Calculated properties

## copper zinc tin sulfide (Cu2ZnSnS4) (Ama2), +1.6% [100] uniaxial strain
r2SCAN results
reflectance at 589 nm: 22.37 %
refractive index at 589 nm: 2.641
extinction coefficient at 589 nm: 0.592
refractive index at 193 nm: 2.485
extinction coefficient at 193 nm: 1.734
experiment: unstrained Cu2ZnSnS4 (I-4): refractive index 1.912 (at 193.7 nm, 300 K, spectroscopic ellipsometry)

## Zr4GeSSe9 (Cm)
r²SCAN+D3(BJ) results
calculated band gap: 0.2 eV

## vanadium(IV) telluride (VTe2) (P63mc), ε_biax = +0.75% in the (0001) plane
r²SCAN+rVV10 results
remark: doubtful
energy relative to the unstrained cell: 0.551 meV/atom
mean in-plane stress, positive in tension: 0.341 GPa

## Sc4As3N (Pm-3m)
PET-OMat-S (machine-learned potential) results
shear modulus (Hill average): 59.26 GPa
Young's modulus (Hill average): 145.7 GPa
elastic constant C11: 206.1 GPa
elastic constant C12: 31.40 GPa
elastic constant C44: 45.51 GPa
Poisson's ratio (Hill average): 0.229

## In2W3O12 (Pbcn), +3% biaxial strain in the (001) plane
HSE06 results
lattice constant a: 14.01 Å
lattice constant b: 10.01 Å
lattice constant c: 9.544 Å
density: 4.831 g/cm³
mean distance to the nearest neighbour: 1.809 Å
shortest distance from O to its first shell of neighbours: 1.764 Å
experiment: In2W3O12 (Pbcn): a = 13.382, b = 9.614, c = 9.713 Å (diffraction, on the paper's own axes)

## Rh-Pd-In compound RhPdIn2 (P4/mmm), P4/mmm atomic arrangement with 67% mixed pairs
MACE-MPA-0 (machine-learned potential) results
remark: doubtful: it relaxed to a cell whose proportions differ from the given one's by over 8%
volume: 17 Å³/atom

## Ag2MoBr6 (R-3), +0.5% uniaxial strain along [11-20]
HSE06 results
net moment: 0.2 μB/atom

## CrV2WN4 (P-6m2), -1.5% uniaxial strain along [0001]
optB88-vdW results
density of states within about 0.2 eV of the Fermi level: 0.555 states/eV per atom

## Co3RuAl4 (Im-3m)
PBEsol results
density of states within about 0.2 eV of the Fermi level: 0.282 states/eV per atom

## hafnium cobalt nickel silicide (HfCoNiSi3) (R3m), +1.5% (0001) biaxial strain, out-of-plane dimension fixed
PBEsol results
density of states within about 0.2 eV of the Fermi level: 0.363 states/eV per atom
energy relative to the unstrained cell: 7.225 meV/atom
mean in-plane stress, positive in tension: 5.343 GPa

## B5Al3PSb7 (Pmm2), -1.6% uniaxial strain along [100]
r2SCAN results
volume: 21 Å³/atom

## La4Zn4Al3In (Pm), -0.75% uniaxial strain along [100]
r2SCAN results
lattice constant a: 7.693 Å
lattice constant b: 4.702 Å
lattice constant c: 7.830 Å
density: 5.939 g/cm³
mean distance to the nearest neighbour: 2.846 Å
shortest distance from In to its first shell of neighbours: 2.740 Å